Simulation summary

HgCuO (space group P2_1/m) by MACE-MPA-0 (machine-learned potential) (remark: without LO-TO splitting) → ω_max(Γ) 620 cm^-1
Pb2MgS3 (space group I4/mmm) by MACE-MPA-0 (machine-learned potential) → elastic stiffness c44 2.71 GPa, VRH Poisson's ratio 0.332
Mn3ZnC2 (space group P6_3/mmc), FM ordering by AM05 → total magnetic moment per atom 0.86 μB per atom
In3GaAl2As5P (space group Cm) by PET-MAD-S 1.6 (machine-learned potential) → average volume per atom 25.1 Å^3/atom
H4FeO2Cl2 (space group C2/m) by r2SCAN → average volume per atom 12.3 Å^3/atom [expt.: volume 12.57 Å³/atom (diffraction)]
Ti2Co3Ag2 (space group R3m) by EAM (force field) → VRH shear modulus G 47.61 GPa, VRH-averaged elastic modulus E 128.1 GPa, elastic stiffness c11 217.3 GPa, elastic stiffness c12 103.6 GPa, elastic stiffness c13 91.25 GPa, elastic stiffness c33 237.3 GPa
ZrSnSSe3, sheet, in-plane uniaxial ε = +2%, ⊥ shortest lattice translation by PBEsol (remark: doubtful) → WF 5.86 eV
Co3Ni (space group P-6m2), +1% (0001) biaxial strain, out-of-plane dimension fixed by WC → total magnetic moment per atom 1.39 μB per atom
Ce2N2Cl5 (space group Cmmm), 2 GPa by OFR2 (remark: doubtful) → DOS near E_F (about ±0.2 eV) 1.069 states/eV per atom
Mg2Hg3SSe4 (space group R3m) by BEEF-vdW → calculated E_g 0.00 eV
PtCoGeSi (space group P4mm) by rSCAN → E_f -0.20 eV/atom
V5W2Cr (space group I4/mmm), 12 GPa by r2SCAN → DOS near E_F (about ±0.2 eV) 1.027 states/eV per atom
TiMnAs (space group P-62m), parallel spin configuration by LDA+SOC (remark: doubtful: the average over energy may be far from the value at the Fermi level itself, and can even change the other way) → DOS near E_F (about ±0.2 eV) 0.775 states/eV per atom
Au3NbS3Se (space group R3m), in the Ag3NbS3Se lattice by r2SCAN → elastic Debye temperature θ_D 180.5 K
Bi4SeSTe4 (space group C2/m), C2/m order with 100% unlike pairs by GFN1-xTB (tight binding) → average volume per atom 28.2 Å^3/atom
CsKZn2Bi2 (space group P-3m1) by r2SCAN → E_f -0.39 eV/atom
FeRhAl2 (space group P4/mmm) by WC → total magnetic moment per atom 0.09 μB per atom
A-site-ordered spinel CuInCr4Se8, tetrahedral magnetic structure by PBEsol → average nearest-neighbor distance 2.483 angstrom
WCo4 (space group I4/m) by r2SCAN (remark: doubtful: it includes the strain energy of another functional's geometry) → E_f 0.13 eV/atom
HgPb2SnS4 (space group C2/m) by PBEsol → D_calc 7.502 g/cc, average nearest-neighbor distance 2.798 angstrom, cell parameter a 13.47 angstrom, unit-cell edge length b 4.040 angstrom, lattice parameter c 7.081 angstrom, lattice parameter β (conventional cell) 98.10 deg
CoNi2Ga (space group P4/mmm) by r²SCAN+SOC → total magnetic moment per atom 0.54 μB per atom
Fe13Ge3 (space group Pm-3m), uniaxial [110] strain of -0.75% by r2SCAN → calculated E_g 0.00 eV
HfV2Se6 (space group C2/m) by rev-vdW-DF2 → average volume per atom 21.5 Å^3/atom
Mo5Al2 (space group R-3m) by EAM (force field) → elastic stiffness c44 65.62 GPa, VRH Poisson's ratio 0.312, aggregate compressional wave velocity V_P 5.739 km/s, aggregate shear-wave velocity V_S 2.998 km/s, elastic Debye temperature θ_D 392.9 K